* hexagonal AuRh [P-6m2]: HISS average volume per atom 16.2 Å³ per atom
* rhombohedral CdInSbS [R3m]: PET-OMAD-S (machine-learned potential) average volume per atom 29.7 Å³ per atom
* orthorhombic ScGe [Cmcm]: PET-OMAD-S (machine-learned potential) average volume per atom 18.5 Å³ per atom
* monoclinic Mg3Zn3GeO8 [C2/m]: r²SCAN average volume per atom 10.0 Å³ per atom
* Ba4Se2STe [Pmmm]: HSE average volume per atom 37.4 Å³ per atom
* tetragonal Ti2TaMo3 [P4mm]: TM average volume per atom 16.1 Å³ per atom
* orthorhombic InAl2As3 [Imm2], (001) biaxial strain, ε = -3.6%: r²SCAN average volume per atom 23.6 Å³ per atom
* tetragonal Ga2BAs3 [I-4m2], (001) biaxial strain, ε = +3%: MS-PBEl average volume per atom 20.6 Å³ per atom
* Rb2Cu2HfS4 [C222], -1.5% uniaxial strain along [001]: r²SCAN average volume per atom 24.0 Å³ per atom
* cubic RbKO [F-43m]: vdW-DF-cx average volume per atom 23.1 Å³ per atom
* rock-salt SnTe: HISS average volume per atom 32.5 Å³ per atom [measured: volume 31.45 Å³/atom (diffraction)]
* ZrMnCoGe [F-43m], +3% biaxial strain in the (001) plane: B3LYP+SOC average volume per atom 14.5 Å³ per atom
* rhombohedral Cu2SnSb [R3m]: GGA-PBEsol average volume per atom 19.4 Å³ per atom
* monoclinic ordered Si0.75Ge0.25Cl2 [Pm]: LDA average volume per atom 25.2 Å³ per atom
* Ti2SiGe [Pm]: GGA-PBEsol average volume per atom 15.0 Å³ per atom
* tetragonal Mg2PtAuSb2 [P-4m2]: PET-OMAD-S (machine-learned potential) average volume per atom 21.4 Å³ per atom
* monoclinic InAsS [P2_1/m], uniaxially strained by +1.6% along [100]: GGA-PBEsol average volume per atom 21.5 Å³ per atom
* monoclinic ordered HfTe0.5Se2.5 [Pm]: HSE06+D3(BJ) average volume per atom 23.4 Å³ per atom
* monoclinic Bi2InSbTe6 [Cm]: r²SCAN+D3(BJ) average volume per atom 33.7 Å³ per atom
* tetragonal BaHgIn3 [I-4m2]: MACE-MPA-0 (machine-learned potential) average volume per atom 30.6 Å³ per atom
* tetragonal PtIn6 [P4/mmm]: BEEF-vdW average volume per atom 26.6 Å³ per atom
* Ti6Zn2As [P-62m]: OFR2 average volume per atom 16.0 Å³ per atom
* tetragonal InB3As4 [P-4m2]: r²SCAN average volume per atom 16.8 Å³ per atom
* cubic ScFe [Pm-3m]: MS0 (remark: doubtful) average volume per atom 15.4 Å³ per atom